1. NiFe2VO6 (nickel iron vanadium oxide) in #4: DFT (r2SCAN) largest atomic moment 3.70 μB, magnetisation 0.00 T, lead of parallel spins over the best other order -170 meV per magnetic atom
2. Eu-Pd-In compound EuPdIn2 in #63: DFT (r2SCAN) largest atomic moment 6.80 μB, magnetisation 0.88 T, size of the spin polarisation at Fermi level 43 %, lead of parallel spins over the best other order 8 meV per magnetic atom
3. BaYMn2O5 (barium yttrium manganese oxide) in #129: r2SCAN+U largest atomic moment 3.88 μB, magnetisation 0.00 T, size of the spin polarisation at Fermi level 0.0 %, lead of parallel spins over the best other order -76 meV per magnetic atom; vs measured: ordered moment 3.91 μB (for Mn, powder neutron diffraction), saturation moment per atom 0.1056 μB (powder, magnetization)
4. Na3Ba2V2Se8 in P2: DFT (r2SCAN) largest atomic moment 0.94 μB, magnetisation 0.00 T, lead of parallel spins over the best other order 0.0 meV per magnetic atom
5. Sr3Fe2O5 (strontium iron oxide) in #71: HSE06+D3 largest atomic moment 3.38 μB, magnetisation 0.00 T, lead of parallel spins over the best other order -116 meV per magnetic atom; vs measured: ordered moment 2.76 μB (for Fe, 1.4 K, neutron powder diffraction)
6. ZrFeAs (zirconium iron arsenide) in #189: DFT (r2SCAN) largest atomic moment 2.32 μB, magnetisation 0.00 T, size of the spin polarisation at Fermi level 0.0 %, lead of parallel spins over the best other order -108 meV per magnetic atom
7. LiVF3 (lithium vanadium fluoride) in #43: r2SCAN+rVV10 largest atomic moment 2.19 μB, magnetisation 0.00 T, lead of parallel spins over the best other order -141.8 meV per magnetic atom
8. Sr2PdWO6 in P21/c: DFT (r2SCAN) largest atomic moment 1.24 μB, magnetisation 0.00 T, lead of parallel spins over the best other order -77 meV per magnetic atom